| formula | symmetry | theory | remark | result | expt. |
|---|---|---|---|---|---|
| Pt₃CdO₆ | Cmmm, No. 65 | r²SCAN | - | κ_lat along the a axis at 300 K from the phonon Boltzmann equation in r2SCAN 39.71 W m⁻¹ K⁻¹; phonon thermal conductivity along b at 300 K from r²SCAN Boltzmann transport calculations 33.21 W m⁻¹ K⁻¹; c-axis lattice thermal conductivity at 300 K from the Boltzmann transport equation with r2SCAN 52.10 W m⁻¹ K⁻¹; MFP below which phonons contribute 50% of κ_lat at 300 K (r²SCAN, BTE) 170.5 nm; r2SCAN-BTE orientationally averaged lattice thermal conductivity at 300 K in the isotopically pure limit 42.77 W m⁻¹ K⁻¹; four-phonon contribution to the total scattering rate of heat-carrying phonons at 300 K (BTE, r2SCAN) 5.8 % | - |
| Sr₂GeS₄ | Ama2, No. 40 | r²SCAN | - | κ_lat along the a axis at 300 K from the phonon Boltzmann equation in r2SCAN 0.56 W m⁻¹ K⁻¹; phonon thermal conductivity along b at 300 K from r²SCAN Boltzmann transport calculations 0.57 W m⁻¹ K⁻¹; c-axis lattice thermal conductivity at 300 K from the Boltzmann transport equation with r2SCAN 0.60 W m⁻¹ K⁻¹; MFP below which phonons contribute 50% of κ_lat at 300 K (r²SCAN, BTE) 4.0 nm; r2SCAN-BTE orientationally averaged lattice thermal conductivity at 300 K in the isotopically pure limit 0.58 W m⁻¹ K⁻¹; four-phonon contribution to the total scattering rate of heat-carrying phonons at 300 K (BTE, r2SCAN) 18.8 % | - |
| TlSbO3 | R-3 | r²SCAN+rVV10 | - | κ_lat along the a axis at 300 K from the phonon Boltzmann equation in r2SCAN 4.73 W m⁻¹ K⁻¹; phonon thermal conductivity along b at 300 K from r²SCAN Boltzmann transport calculations 4.73 W m⁻¹ K⁻¹; c-axis lattice thermal conductivity at 300 K from the Boltzmann transport equation with r2SCAN 0.76 W m⁻¹ K⁻¹; MFP below which phonons contribute 50% of κ_lat at 300 K (r²SCAN, BTE) 8.6 nm; r2SCAN-BTE orientationally averaged lattice thermal conductivity at 300 K in the isotopically pure limit 3.42 W m⁻¹ K⁻¹; four-phonon contribution to the total scattering rate of heat-carrying phonons at 300 K (BTE, r2SCAN) 9.1 % | - |
| GaBe₂CuTe₄ | I-42m, No. 121 | r²SCAN+rVV10 | - | κ_lat along the a axis at 300 K from the phonon Boltzmann equation in r2SCAN 22.59 W m⁻¹ K⁻¹; phonon thermal conductivity along b at 300 K from r²SCAN Boltzmann transport calculations 22.59 W m⁻¹ K⁻¹; c-axis lattice thermal conductivity at 300 K from the Boltzmann transport equation with r2SCAN 18.94 W m⁻¹ K⁻¹; MFP below which phonons contribute 50% of κ_lat at 300 K (r²SCAN, BTE) 161.6 nm; r2SCAN-BTE orientationally averaged lattice thermal conductivity at 300 K in the isotopically pure limit 22.73 W m⁻¹ K⁻¹; four-phonon contribution to the total scattering rate of heat-carrying phonons at 300 K (BTE, r2SCAN) 11.2 % | - |
| Hg2Mo2O7 | P-1 | r²SCAN | - | κ_lat along the a axis at 300 K from the phonon Boltzmann equation in r2SCAN 2.71 W m⁻¹ K⁻¹; phonon thermal conductivity along b at 300 K from r²SCAN Boltzmann transport calculations 1.85 W m⁻¹ K⁻¹; c-axis lattice thermal conductivity at 300 K from the Boltzmann transport equation with r2SCAN 2.57 W m⁻¹ K⁻¹; MFP below which phonons contribute 50% of κ_lat at 300 K (r²SCAN, BTE) 11.0 nm; r2SCAN-BTE orientationally averaged lattice thermal conductivity at 300 K in the isotopically pure limit 2.11 W m⁻¹ K⁻¹; four-phonon contribution to the total scattering rate of heat-carrying phonons at 300 K (BTE, r2SCAN) 18.2 % | - |
| ordered MgTe₀.₅Se₀.₅ | R3m, No. 160 | r²SCAN+rVV10 | - | κ_lat along the a axis at 300 K from the phonon Boltzmann equation in r2SCAN 12.97 W m⁻¹ K⁻¹; phonon thermal conductivity along b at 300 K from r²SCAN Boltzmann transport calculations 12.97 W m⁻¹ K⁻¹; c-axis lattice thermal conductivity at 300 K from the Boltzmann transport equation with r2SCAN 10.34 W m⁻¹ K⁻¹; MFP below which phonons contribute 50% of κ_lat at 300 K (r²SCAN, BTE) 81.6 nm; r2SCAN-BTE orientationally averaged lattice thermal conductivity at 300 K in the isotopically pure limit 12.80 W m⁻¹ K⁻¹; four-phonon contribution to the total scattering rate of heat-carrying phonons at 300 K (BTE, r2SCAN) 16.3 % | - |
| GaSiTe₃ | P-31m, No. 162 | r²SCAN+rVV10 | - | κ_lat along the a axis at 300 K from the phonon Boltzmann equation in r2SCAN 1.51 W m⁻¹ K⁻¹; phonon thermal conductivity along b at 300 K from r²SCAN Boltzmann transport calculations 1.51 W m⁻¹ K⁻¹; c-axis lattice thermal conductivity at 300 K from the Boltzmann transport equation with r2SCAN 0.74 W m⁻¹ K⁻¹; MFP below which phonons contribute 50% of κ_lat at 300 K (r²SCAN, BTE) 23.7 nm; r2SCAN-BTE orientationally averaged lattice thermal conductivity at 300 K in the isotopically pure limit 1.27 W m⁻¹ K⁻¹; four-phonon contribution to the total scattering rate of heat-carrying phonons at 300 K (BTE, r2SCAN) 6.6 % | - |
| SnAg₂BaS₄ | I222, No. 23 | r²SCAN+rVV10 | - | κ_lat along the a axis at 300 K from the phonon Boltzmann equation in r2SCAN 0.98 W m⁻¹ K⁻¹; phonon thermal conductivity along b at 300 K from r²SCAN Boltzmann transport calculations 0.64 W m⁻¹ K⁻¹; c-axis lattice thermal conductivity at 300 K from the Boltzmann transport equation with r2SCAN 0.77 W m⁻¹ K⁻¹; MFP below which phonons contribute 50% of κ_lat at 300 K (r²SCAN, BTE) 21.9 nm; r2SCAN-BTE orientationally averaged lattice thermal conductivity at 300 K in the isotopically pure limit 0.80 W m⁻¹ K⁻¹; four-phonon contribution to the total scattering rate of heat-carrying phonons at 300 K (BTE, r2SCAN) 20.2 % | - |
| AlTb₃S₆ | Cmc2₁, No. 36 | r²SCAN+rVV10 | - | κ_lat along the a axis at 300 K from the phonon Boltzmann equation in r2SCAN 4.22 W m⁻¹ K⁻¹; phonon thermal conductivity along b at 300 K from r²SCAN Boltzmann transport calculations 3.15 W m⁻¹ K⁻¹; c-axis lattice thermal conductivity at 300 K from the Boltzmann transport equation with r2SCAN 4.21 W m⁻¹ K⁻¹; MFP below which phonons contribute 50% of κ_lat at 300 K (r²SCAN, BTE) 83.4 nm; r2SCAN-BTE orientationally averaged lattice thermal conductivity at 300 K in the isotopically pure limit 3.87 W m⁻¹ K⁻¹; four-phonon contribution to the total scattering rate of heat-carrying phonons at 300 K (BTE, r2SCAN) 4.4 % | - |
| Y₂SiTe | R-3m, No. 166 | r²SCAN+rVV10 | without scattering by electrons; metallic, and in good metals electrons carry most of the heat; the lattice part leaves out scattering by electrons, so may be too high | κ_lat along the a axis at 300 K from the phonon Boltzmann equation in r2SCAN 14.68 W m⁻¹ K⁻¹; phonon thermal conductivity along b at 300 K from r²SCAN Boltzmann transport calculations 14.68 W m⁻¹ K⁻¹; c-axis lattice thermal conductivity at 300 K from the Boltzmann transport equation with r2SCAN 15.92 W m⁻¹ K⁻¹; r2SCAN-BTE orientationally averaged lattice thermal conductivity at 300 K in the isotopically pure limit 15.99 W m⁻¹ K⁻¹; κL along the highest-κ direction at 300 K (r2SCAN, BTE) 15.92 W m⁻¹ K⁻¹ | - |
| Ba3Sc2O6 | I4/mmm | r²SCAN | - | κ_lat along the a axis at 300 K from the phonon Boltzmann equation in r2SCAN 5.04 W m⁻¹ K⁻¹; phonon thermal conductivity along b at 300 K from r²SCAN Boltzmann transport calculations 5.04 W m⁻¹ K⁻¹; c-axis lattice thermal conductivity at 300 K from the Boltzmann transport equation with r2SCAN 3.26 W m⁻¹ K⁻¹; MFP below which phonons contribute 50% of κ_lat at 300 K (r²SCAN, BTE) 17.0 nm; r2SCAN-BTE orientationally averaged lattice thermal conductivity at 300 K in the isotopically pure limit 4.46 W m⁻¹ K⁻¹; four-phonon contribution to the total scattering rate of heat-carrying phonons at 300 K (BTE, r2SCAN) 9.5 % | - |
| ZrGeTe₄ | Cmc2₁, No. 36 | r²SCAN+rVV10 | - | κ_lat along the a axis at 300 K from the phonon Boltzmann equation in r2SCAN 7.41 W m⁻¹ K⁻¹; phonon thermal conductivity along b at 300 K from r²SCAN Boltzmann transport calculations 1.01 W m⁻¹ K⁻¹; c-axis lattice thermal conductivity at 300 K from the Boltzmann transport equation with r2SCAN 2.69 W m⁻¹ K⁻¹; MFP below which phonons contribute 50% of κ_lat at 300 K (r²SCAN, BTE) 50.5 nm; r2SCAN-BTE orientationally averaged lattice thermal conductivity at 300 K in the isotopically pure limit 3.78 W m⁻¹ K⁻¹; four-phonon contribution to the total scattering rate of heat-carrying phonons at 300 K (BTE, r2SCAN) 5.0 % | - |
| zinc tungstate (ZnWO₄) | P2/c, No. 13 | r²SCAN | - | κ_lat along the a axis at 300 K from the phonon Boltzmann equation in r2SCAN 4.18 W m⁻¹ K⁻¹; phonon thermal conductivity along b at 300 K from r²SCAN Boltzmann transport calculations 2.59 W m⁻¹ K⁻¹; c-axis lattice thermal conductivity at 300 K from the Boltzmann transport equation with r2SCAN 6.39 W m⁻¹ K⁻¹; MFP below which phonons contribute 50% of κ_lat at 300 K (r²SCAN, BTE) 12.2 nm; r2SCAN-BTE orientationally averaged lattice thermal conductivity at 300 K in the isotopically pure limit 4.41 W m⁻¹ K⁻¹; four-phonon contribution to the total scattering rate of heat-carrying phonons at 300 K (BTE, r2SCAN) 8.0 % | thermal conductivity = 4.54 W/(m K) (along c, 300 K, steady-state longitudinal heat flow) |
| CaMg2Sb2 | P-3m1 | r²SCAN | - | κ_lat along the a axis at 300 K from the phonon Boltzmann equation in r2SCAN 5.54 W m⁻¹ K⁻¹; phonon thermal conductivity along b at 300 K from r²SCAN Boltzmann transport calculations 5.54 W m⁻¹ K⁻¹; c-axis lattice thermal conductivity at 300 K from the Boltzmann transport equation with r2SCAN 4.80 W m⁻¹ K⁻¹; MFP below which phonons contribute 50% of κ_lat at 300 K (r²SCAN, BTE) 43.5 nm; r2SCAN-BTE orientationally averaged lattice thermal conductivity at 300 K in the isotopically pure limit 5.36 W m⁻¹ K⁻¹; four-phonon contribution to the total scattering rate of heat-carrying phonons at 300 K (r2SCAN) 7 % | thermal conductivity = 4.55 W/(m K) (polycrystal, 295 K, laser flash) |
| WLu₂O₆ | P2/c, No. 13 | r²SCAN | - | κ_lat along the a axis at 300 K from the phonon Boltzmann equation in r2SCAN 4.86 W m⁻¹ K⁻¹; phonon thermal conductivity along b at 300 K from r²SCAN Boltzmann transport calculations 5.67 W m⁻¹ K⁻¹; c-axis lattice thermal conductivity at 300 K from the Boltzmann transport equation with r2SCAN 4.90 W m⁻¹ K⁻¹; MFP below which phonons contribute 50% of κ_lat at 300 K (r²SCAN, BTE) 52.5 nm; r2SCAN-BTE orientationally averaged lattice thermal conductivity at 300 K in the isotopically pure limit 5.08 W m⁻¹ K⁻¹; four-phonon contribution to the total scattering rate of heat-carrying phonons at 300 K (BTE, r2SCAN) 4.5 % | - |
| stannite-type copper zinc silicon selenide | - | r²SCAN+rVV10 | - | κ_lat along the a axis at 300 K from the phonon Boltzmann equation in r2SCAN 6.19 W m⁻¹ K⁻¹; phonon thermal conductivity along b at 300 K from r²SCAN Boltzmann transport calculations 6.19 W m⁻¹ K⁻¹; c-axis lattice thermal conductivity at 300 K from the Boltzmann transport equation with r2SCAN 5.61 W m⁻¹ K⁻¹; MFP below which phonons contribute 50% of κ_lat at 300 K (r²SCAN, BTE) 173.3 nm; r2SCAN-BTE orientationally averaged lattice thermal conductivity at 300 K in the isotopically pure limit 6.07 W m⁻¹ K⁻¹; four-phonon contribution to the total scattering rate of heat-carrying phonons at 300 K (BTE, r2SCAN) 14.9 % | - |
| PdLi₂O₂ | Immm, No. 71 | r²SCAN | - | κ_lat along the a axis at 300 K from the phonon Boltzmann equation in r2SCAN 37.38 W m⁻¹ K⁻¹; phonon thermal conductivity along b at 300 K from r²SCAN Boltzmann transport calculations 13.34 W m⁻¹ K⁻¹; c-axis lattice thermal conductivity at 300 K from the Boltzmann transport equation with r2SCAN 16.69 W m⁻¹ K⁻¹; MFP below which phonons contribute 50% of κ_lat at 300 K (r²SCAN, BTE) 43.5 nm; r2SCAN-BTE orientationally averaged lattice thermal conductivity at 300 K in the isotopically pure limit 23.37 W m⁻¹ K⁻¹; four-phonon contribution to the total scattering rate of heat-carrying phonons at 300 K (BTE, r2SCAN) 8.2 % | - |
| BaSiP₂ | C2/c, No. 15 | r²SCAN+rVV10 | - | κ_lat along the a axis at 300 K from the phonon Boltzmann equation in r2SCAN 1.32 W m⁻¹ K⁻¹; phonon thermal conductivity along b at 300 K from r²SCAN Boltzmann transport calculations 1.32 W m⁻¹ K⁻¹; c-axis lattice thermal conductivity at 300 K from the Boltzmann transport equation with r2SCAN 0.76 W m⁻¹ K⁻¹; MFP below which phonons contribute 50% of κ_lat at 300 K (r²SCAN, BTE) 12.5 nm; r2SCAN-BTE orientationally averaged lattice thermal conductivity at 300 K in the isotopically pure limit 1.13 W m⁻¹ K⁻¹; four-phonon contribution to the total scattering rate of heat-carrying phonons at 300 K (BTE, r2SCAN) 13.9 % | - |
| BaBS₃ | P1, No. 1 | r²SCAN | - | κ_lat along the a axis at 300 K from the phonon Boltzmann equation in r2SCAN 0.56 W m⁻¹ K⁻¹; phonon thermal conductivity along b at 300 K from r²SCAN Boltzmann transport calculations 0.60 W m⁻¹ K⁻¹; c-axis lattice thermal conductivity at 300 K from the Boltzmann transport equation with r2SCAN 0.55 W m⁻¹ K⁻¹; MFP below which phonons contribute 50% of κ_lat at 300 K (r²SCAN, BTE) 12.6 nm; r2SCAN-BTE orientationally averaged lattice thermal conductivity at 300 K in the isotopically pure limit 0.59 W m⁻¹ K⁻¹; four-phonon contribution to the total scattering rate of heat-carrying phonons at 300 K (BTE, r2SCAN) 20.0 % | - |
| ordered Hf₀.₅Zr₀.₅O₂ | P2₁, No. 4 | r²SCAN | - | κ_lat along the a axis at 300 K from the phonon Boltzmann equation in r2SCAN 8.54 W m⁻¹ K⁻¹; phonon thermal conductivity along b at 300 K from r²SCAN Boltzmann transport calculations 10.10 W m⁻¹ K⁻¹; c-axis lattice thermal conductivity at 300 K from the Boltzmann transport equation with r2SCAN 7.81 W m⁻¹ K⁻¹; MFP below which phonons contribute 50% of κ_lat at 300 K (r²SCAN, BTE) 47.1 nm; r2SCAN-BTE orientationally averaged lattice thermal conductivity at 300 K in the isotopically pure limit 8.86 W m⁻¹ K⁻¹; four-phonon contribution to the total scattering rate of heat-carrying phonons at 300 K (BTE, r2SCAN) 3.0 % | - |
| beta-germanium nitride | P6₃/m, No. 176 | r²SCAN | - | κ_lat along the a axis at 300 K from the phonon Boltzmann equation in r2SCAN 38.39 W m⁻¹ K⁻¹; phonon thermal conductivity along b at 300 K from r²SCAN Boltzmann transport calculations 38.39 W m⁻¹ K⁻¹; c-axis lattice thermal conductivity at 300 K from the Boltzmann transport equation with r2SCAN 104.25 W m⁻¹ K⁻¹; MFP below which phonons contribute 50% of κ_lat at 300 K (r²SCAN, BTE) 87.5 nm; r2SCAN-BTE orientationally averaged lattice thermal conductivity at 300 K in the isotopically pure limit 69.92 W m⁻¹ K⁻¹; four-phonon contribution to the total scattering rate of heat-carrying phonons at 300 K (BTE, r2SCAN) 6.6 % | - |
| HfCa₆O₈ | Fm-3m, No. 225 | r²SCAN+rVV10 | - | κ_lat along the a axis at 300 K from the phonon Boltzmann equation in r2SCAN 8.48 W m⁻¹ K⁻¹; phonon thermal conductivity along b at 300 K from r²SCAN Boltzmann transport calculations 8.48 W m⁻¹ K⁻¹; c-axis lattice thermal conductivity at 300 K from the Boltzmann transport equation with r2SCAN 8.48 W m⁻¹ K⁻¹; MFP below which phonons contribute 50% of κ_lat at 300 K (r²SCAN, BTE) 67.3 nm; r2SCAN-BTE orientationally averaged lattice thermal conductivity at 300 K in the isotopically pure limit 8.58 W m⁻¹ K⁻¹; four-phonon contribution to the total scattering rate of heat-carrying phonons at 300 K (BTE, r2SCAN) 3.5 % | - |
| Ti₃Ca₂O₈ | C2/m, No. 12 | r²SCAN | - | κ_lat along the a axis at 300 K from the phonon Boltzmann equation in r2SCAN 2.88 W m⁻¹ K⁻¹; phonon thermal conductivity along b at 300 K from r²SCAN Boltzmann transport calculations 3.06 W m⁻¹ K⁻¹; c-axis lattice thermal conductivity at 300 K from the Boltzmann transport equation with r2SCAN 3.33 W m⁻¹ K⁻¹; MFP below which phonons contribute 50% of κ_lat at 300 K (r²SCAN, BTE) 16.3 nm; r2SCAN-BTE orientationally averaged lattice thermal conductivity at 300 K in the isotopically pure limit 3.06 W m⁻¹ K⁻¹; four-phonon contribution to the total scattering rate of heat-carrying phonons at 300 K (BTE, r2SCAN) 20.9 % | - |
| germanium ditelluride (GeTe₂) | I-42d, No. 122 | r²SCAN+rVV10 | - | κ_lat along the a axis at 300 K from the phonon Boltzmann equation in r2SCAN 1.04 W m⁻¹ K⁻¹; phonon thermal conductivity along b at 300 K from r²SCAN Boltzmann transport calculations 1.04 W m⁻¹ K⁻¹; c-axis lattice thermal conductivity at 300 K from the Boltzmann transport equation with r2SCAN 1.77 W m⁻¹ K⁻¹; MFP below which phonons contribute 50% of κ_lat at 300 K (r²SCAN, BTE) 15.0 nm; r2SCAN-BTE orientationally averaged lattice thermal conductivity at 300 K in the isotopically pure limit 1.31 W m⁻¹ K⁻¹; four-phonon contribution to the total scattering rate of heat-carrying phonons at 300 K (BTE, r2SCAN) 13.6 % | - |